compound & symmetry & case & expt. & method & result \\
\hline
ordered Cd0.75Zn0.25O & P-43m, no. 215 & -1% biaxial strain in the (110) plane & unstrained Cd0.75Zn0.25O (alloy, Fm-3m): optical gap 2.8 eV & HSE06 & theoretical VBM–CBM gap 1.21 eV \\
intermetallic Zr2MoPd & P4/mmm, no. 123 & - & - & HSE06 & electronic DOS in a window of about ±0.2 eV centered on the Fermi energy 0.534 states/eV per atom; mean Fermi velocity ⟨v_F⟩ 4.424 10⁵ m/s \\
ZrNi4Au & F-43m & - & - & r2SCAN+rVV10 & electronic DOS in a window of about ±0.2 eV centered on the Fermi energy 0.585 states/eV per atom \\
rubidium lithium yttrium iodide Rb2LiYI6 & Fm-3m, no. 225 & - & - & PBEsol & theoretical E_g (direct) 2.891 eV \\